Simulation summary

* YSi2 (No. 63): PBEsol V/N 19.4 Å³ per atom [observed: YSi2 (P6/mmm): volume = 17.71 Å³/atom (diffraction)]
* Nb7Co6 μ phase: PET-OMAD-S (machine-learned potential) V/N 13.8 Å³ per atom
* GaBr2 (No. 12): rev-vdW-DF2 V/N 32.1 Å³ per atom
* C20H16Br4FeS8Se8 (No. 2), +0.5% axial strain in the [010] direction: rVV10 V/N 15.7 Å³ per atom
* Ba7Bi3O2 (No. 139): PBEsol V/N 34.0 Å³ per atom
* La4N2O3 (No. 12), (001)-plane biaxial strain: +1.6%: PBEsol V/N 19.1 Å³ per atom
* ordered InTe0.5Se0.5 (No. 187): HSE06+D3 V/N 33.1 Å³ per atom
* ordered In0.4Ga0.6P (No. 44): HSE06 V/N 22.4 Å³ per atom
* Ca3Ga2O6 (No. 167): PBEsol V/N 13.5 Å³ per atom
* V3B2 (No. 127), (001)-plane biaxial strain: +1.6%: PBEsol V/N 9.9 Å³ per atom [observed: unstrained V3B2 (P4/mbm): volume = 10.02 Å³/atom (diffraction)]
* SrO2 (No. 205): TM V/N 16.0 Å³ per atom [observed: SrO2 (I4/mmm): volume = 13.76 Å³/atom (diffraction)]
* Cd8SSe2Te5 (No. 25): PET-OMAD-S+D3(BJ) (machine-learned potential) V/N 30.2 Å³ per atom
* Cd6SSe3Te2 (P3m1): PBEsol V/N 23.2 Å³ per atom
* LiTcO4 (No. 63): PET-OMat-S (machine-learned potential) V/N 14.1 Å³ per atom
* AgCu2SbS4 (No. 121): N12 V/N 20.4 Å³ per atom
* C4H9PO4Se (Pc), at 2 GPa: r²SCAN+D3(BJ) V/N 9.8 Å³ per atom
* LiRu3C (No. 221): SevenNet-l3i5 (machine-learned potential) V/N 12.8 Å³ per atom
* ScNb2Al4 (No. 139): optB88-vdW V/N 17.9 Å³ per atom
* RbCuInF6 (P312): MS-B86bl V/N 19.0 Å³ per atom
* AsAt3 (R-3): vdW-DF2 V/N 47.6 Å³ per atom
* tetragonal Zn2TiO4, (001)-plane biaxial strain: +0.75%: r²SCAN V/N 10.9 Å³ per atom [observed: unstrained Zn2TiO4 (P4322): volume = 10.81 Å³/atom (diffraction)]
* HgO (No. 186): r²SCAN (remark: doubtful: two programs disagree under PBEsol) V/N 17.6 Å³ per atom [observed: HgO (Imm2): volume = 16.13 Å³/atom (diffraction)]
* HfNAt (No. 59): PET-MAD-S 1.6+D3(BJ) (machine-learned potential) V/N 24.5 Å³ per atom
* Sc2Al (No. 194): PBEsol V/N 20.7 Å³ per atom